First-principles data

Ga₂B₃P₅ (Imm2, No. 44), uniaxial strain ε = -1.2% along [001] | HSE06@PBE | computed minimum direct band gap: 1.409 eV
PbMgSeTe (P3m1) | revPBE | computed minimum direct band gap: 1.833 eV
4H-SiC (P63mc) | rSCAN | computed minimum direct band gap: 3.783 eV [lab value: SiC (cubic, F-43m): smallest direct gap 6.0 eV (300 K)]
anti-Ruddlesden–Popper Ba4As2O (I4/mmm) | PBE+D3(BJ) | computed minimum direct band gap: 0.611 eV
GeBiSbTe₄ (Cm, No. 8) | PBE0@PBE (remark: doubtful: the step to a band edge, which was taken from another method's bands, may not hold here) | computed minimum direct band gap: 0.843 eV [lab value: GeBiSbTe4 (trigonal, R-3m): band gap 0.2 eV]
ZrCl₄ (P2/c, No. 13), -3.6% equibiaxial strain in (001) | r2SCAN+rVV10 | computed minimum direct band gap: 3.959 eV
cotunnite-type SrH₂, -2.4% equibiaxial strain in (001) | HSE06@PBE | computed minimum direct band gap: 4.959 eV
greenockite (CdS) | PBE0@PBE | computed minimum direct band gap: 2.849 eV [lab value: band gap 2.45 eV (298 K)]
Cs2RbGe3I9 (P-3m1), on the lattice of Cs2RbSn3I9 | HSE06@PBE | computed minimum direct band gap: 1.523 eV
wurtzite SiGe (P6₃mc, No. 186) | DFT-PBE | computed minimum direct band gap: 0.365 eV
rock-salt RbI (Fm3̄m, No. 225) | GW (G0W0 from PBE) | computed minimum direct band gap: 6.086 eV [lab value: band gap 6.1 eV (rocksalt)]
SrSeO₄ (F4̄3m, No. 216) | DFT (r2SCAN) | computed minimum direct band gap: 3.562 eV
InAlO₃ (R32, No. 155) | HSEsol | computed minimum direct band gap: 4.165 eV
MgHg₄S₅ (I4̄m2, No. 119), using the CdHg₄S₅ cell parameters | B3LYP | computed minimum direct band gap: 1.182 eV
HfZrO4 (Pc), -2% uniaxial strain along [010] | AM05 | computed minimum direct band gap: 4.089 eV
Al₂InGaO₆ (P6̄m2, No. 187), pressurized to 6 GPa | DFT-PBE | computed minimum direct band gap: 2.342 eV
Mg₂GaAl₃O₈ (C2/m, No. 12), -0.8% equibiaxial strain in (100) | HSE06@PBE | computed minimum direct band gap: 5.612 eV
ilmenite-type MnSnO3 (R-3), +1.5% uniaxial strain along [1-100] | PBE0 | computed minimum direct band gap: 2.997 eV | maximum spin magnetic moment on a single atom: 4.568 μ_B
MgZnCl4 (C2/m), +0.8% biaxial strain in the (100) plane | HSE06@PBE | computed minimum direct band gap: 5.798 eV
ScAlBN₃ (P3m1, No. 156) | HSEsol | computed minimum direct band gap: 4.018 eV
Sc₂InGaSe₆ (R3, No. 146), +3% (0001) biaxial strain, out-of-plane dimension fixed | DFT (r2SCAN) | computed minimum direct band gap: 1.093 eV
ZrSe₂ (P3̄m1, No. 164) | optB88-vdW | computed minimum direct band gap: 1.030 eV [lab value: smallest direct gap 1.61 eV]
pyrite-type GeO₂, pressurized to 3 GPa | PBE0@PBE | computed minimum direct band gap: 3.626 eV [lab value: GeO2 (rutile, P42/mnm) at ambient pressure: band gap 4.6 eV (single crystal, spectroscopic ellipsometry)]
hexagonal CdSe | B3LYP | computed minimum direct band gap: 1.637 eV [lab value: band gap 1.74 eV (α, 298 K)]
Zn2SSe (P63mc) | hybrid DFT (HSE06) | computed minimum direct band gap: 2.730 eV
Re2Mo2S5Se3, sheet | PBEsol+SOC (remark: doubtful: the gap is so narrow that the bands may be crossed or inverted) | computed minimum direct band gap: 0.290 eV
Sr2ZrTiO6 (P4mm) | DFT (r2SCAN) | computed minimum direct band gap: 3.085 eV
InScN2 (R3m) | DFT (r2SCAN) | computed minimum direct band gap: 1.731 eV
Rh3O4 (Fd-3m) | HSEsol | computed minimum direct band gap: 1.866 eV | maximum spin magnetic moment on a single atom: 1.782 μ_B
SnGeO₄ (Pnc2, No. 30), -3% equibiaxial strain in (001) | revTPSS | computed minimum direct band gap: 1.961 eV
NaTaSO2 (P4/mmm), +2% biaxial strain in the (110) plane, other dimensions held | DFT (LDA) | computed minimum direct band gap: 1.215 eV
Mg3PCl3 (Pm-3m) | PBE0 | computed minimum direct band gap: 4.064 eV